Simulation summary

## CaAl2Si2 (P-3m1)
vdW-DF-C09 results
volume: 20.8 Å³ per atom
experimental value: volume 21.11 Å³/atom (diffraction)

## Ge2SSe, sheet, on the lattice of Sn2SSe
rSCAN results
ionization potential: 5.44 eV

## MgZnSc4O8 (magnesium zinc scandium oxide) (F-43m, #216)
PW91 results
calculated band gap: 3.61 eV

## Pt3S2Se4 (C2/m), -2.4% biaxial strain in the (001) plane
optB88-vdW results
remark: doubtful: it relaxed to a cell whose proportions differ from the given one's by over 8%
lowest optical phonon at the zone centre (negative if imaginary): 82.87 cm⁻¹